DFT results

Sc2TiRu3Si3 (space group Amm2), (010) surface, 5.8 Å film by HSE12 → average DOS within approximately ±0.2 eV of the Fermi level 0.502 states/eV per atom
TiTaMoRh (space group F$\bar{4}$3m) by PBEsol → average DOS within approximately ±0.2 eV of the Fermi level 0.484 states/eV per atom, mean carrier speed at the Fermi energy 3.476 10⁵ m/s, isotropic shear modulus μ (Hill approximation) 104.8 GPa, aggregate Young's modulus Y (VRH) 273.1 GPa, single-crystal elastic constant C11 416.9 GPa, single-crystal elastic constant C12 138.9 GPa
SrRh2SiGe (space group I4mm), neutral Rh vacancy, 25-atom cell, from the pure elements by AM05 (remark: doubtful: it includes the strain energy of another functional's geometry) → defect formation enthalpy ΔH$_{f}$ 2.47 eV
LiNi$_{2}$IO$_{6}$ (space group R3), neutral O vacancy (4-fold site), supercell size: 40 atoms by r2SCAN → total spin moment m$_{s}$ of the cell 0.000 Bohr magnetons, largest local magnetic moment (spin contribution) 1.561 Bohr magnetons
TaCo4Ag (space group F-43m), neutral Ag vacancy, 24-atom cell by N12 → average DOS within approximately ±0.4 eV of the Fermi level 1.389 states/eV per atom, DOS spin polarization near E$_{F}$ -44.89 %, total spin moment m$_{s}$ of the cell 12.75 Bohr magnetons, largest local magnetic moment (spin contribution) 0.939 Bohr magnetons
CsSnBiI6 (space group P-31c) by PBEsol → mass density 4.387 g/cm^3, mean NN distance 3.165 angstrom, cell parameter a 7.963 angstrom, c-axis length 16.84 angstrom, mean interatomic distance between iodine and its 2 nearest neighbouring atoms 3.113 angstrom
SrLaNi10 (space group Pmmm), Co substituting for Ni (site 3 of 5), 1 in 20 by PBEsol → cell parameter a 3.890 angstrom, b-axis lattice constant 4.955 angstrom, c-axis length 8.570 angstrom, average distance from the dopant site to its 6 nearest neighbors 2.408 angstrom, volumetric strain based on volume per atom 0.136 %
copper chromium disulfide (CuCrS$_{2}$) (space group R3m) by SevenNet-l3i5 (machine-learned potential) → volume per atom 16.4 Å^3/atom [observed: volume = 16.35 Å³/atom (diffraction)]
PtTeSe$_{4}$, neutral Se vacancy (next to 2 Pt and 1 Te) in a sheet, supercell size: 36 atoms by HSEsol (remark: doubtful) → valence band maximum below the vacuum level 5.51 eV
Ba$_{2}$RuN$_{2}$ (space group I4/mmm), neutral interstitial Ru, 25-atom supercell, referenced to the pure elements by vdW-DF-cx (remark: doubtful: it includes the strain energy of another functional's geometry) → defect formation enthalpy ΔH$_{f}$ 2.63 eV
FePt$_{2}$ (101) (space group I4/mmm), 13.2 Å thick film by r2SCAN → average DOS within approximately ±0.2 eV of the Fermi level 0.590 states/eV per atom, DOS spin polarization near E$_{F}$ -38.27 %, largest local magnetic moment (spin contribution) 3.430 Bohr magnetons
LaPtAl (space group Pnma) by PBEsol → average DOS within approximately ±0.4 eV of the Fermi level 0.568 states/eV per atom
ordered La$_{4}$Ge$_{2.5}$Sn$_{0.5}$ (space group I$\bar{4}$), neutral Sn antisite on the Ge site (site 1 of 2), 28-atom supercell, referenced to the pure elements by r2SCAN+D3(BJ)-ATM+SOC (remark: doubtful: it includes the strain energy of another functional's geometry) → defect formation enthalpy ΔH$_{f}$ 0.18 eV
LaRuIrB$_{2}$ (space group I$\bar{4}$m2), Mn dopant on a Ru site, doped with 20% manganese by PBEsol+DMFT → largest local d moment surviving at long times in the paramagnet 0.667 Bohr magnetons, largest instantaneous d-shell moment m$_{inst}$ 1.971 Bohr magnetons
ordered Cs$_{0.5}$K$_{0.5}$CdP (11$\bar{2}$0) (space group P$\bar{3}$m1), 8.8 Å thick film by TPSS → electron affinity (EA) 2.27 eV
TaVMnOs (space group I4/mmm) by MACE-MPA-0 (machine-learned potential) → K$_{0}$ 255 GPa
CsMg$_{2}$Hg$_{2}$As$_{3}$ (space group Pmmm) by LAK → calculated bandgap 0.41 eV
palladium ditelluride (PdTe$_{2}$) (space group Pnma), neutral C interstitial defect, 24-atom cell, Te-rich growth conditions by MACE-MPA-0 (machine-learned potential) → defect formation enthalpy ΔH$_{f}$ 3.11 eV
Ta$_{3}$Pd (space group Pm$\bar{3}$n), neutral C interstitial defect, 32-atom cell, Pd-rich growth conditions by PBEsol → defect formation enthalpy ΔH$_{f}$ 1.42 eV
Cu4Cd2Si2Te3Se5 (space group Cm) by PET-MAD-S 1.6 (machine-learned potential) → volume per atom 24.9 Å^3/atom
FeZrBr$_{6}$ (space group C2/m), Cr dopant on a Fe site, 1/4 substitution by rVV10 (remark: doubtful) → total spin moment m$_{s}$ of the cell 0.258 Bohr magnetons, largest local magnetic moment (spin contribution) 3.414 Bohr magnetons
Sr$_{2}$CdO$_{3}$ (11$\bar{2}$0) (space group P$\bar{3}$m1), 10.6 Å thick film by r2SCAN+D4 → surface formation energy 1.28 J m⁻²
Pd7InSb2 (space group I4/mmm) by r2SCAN → calculated bandgap 0.00 eV
Sr$_{3}$SSe$_{2}$ (space group Immm), neutral S vacancy, supercell size: 30 atoms by r2SCAN → average outward movement of the atoms coordinating the defect site 0.026 angstrom, largest displacement magnitude among host-lattice atoms 0.052 angstrom
MgZr$_{3}$Ti$_{2}$ (space group P4/mmm) by LDA → calculated bandgap 0.00 eV
AgF$_{2}$H (space group R$\bar{3}$m), neutral H vacancy, 32-atom supercell, referenced to the pure elements by LDA (remark: doubtful: it includes the strain energy of another functional's geometry) → defect formation enthalpy ΔH$_{f}$ 2.44 eV
La$_{2}$AsTe (11$\bar{2}$0) (space group R$\bar{3}$m), 11.0 Å thick film by HSE06 (remark: doubtful: it includes the strain energy of another functional's geometry) → surface formation energy 0.96 J m⁻²
Ca$_{3}$Zn$_{8}$In$_{3}$ (space group C2/m), Ga dopant on an In site (8-fold site), 1/6 substitution by LDA → average DOS within approximately ±0.4 eV of the Fermi level 0.388 states/eV per atom
SrCu3O4 (space group Cmmm), In substituting for Cu (site 1 of 2), 1 in 12 by PBEsol → substitution energy -0.64 eV
ordered Sn$_{0.5}$Ge$_{1.5}$SiN$_{4}$ (space group C2/m), neutral Si antisite on the Ge site (6-fold site), supercell size: 28 atoms by AM05 → calculated width of the largest electronic gap close to E$_{F}$ 1.673 eV, calculated occupied-unoccupied gap 1.673 eV
zinc bromide (ZnBr$_{2}$) (space group I$\bar{4}$2d), (110)-oriented surface, 10.2 Å thick film by LDA → valence band maximum below the vacuum level 7.02 eV
ordered In$_{0.5}$Ga$_{0.5}$AlO$_{3}$ (001) (space group C2/c), 7.8 Å thick film by WC → calculated E$_{g}$^dir 1.457 eV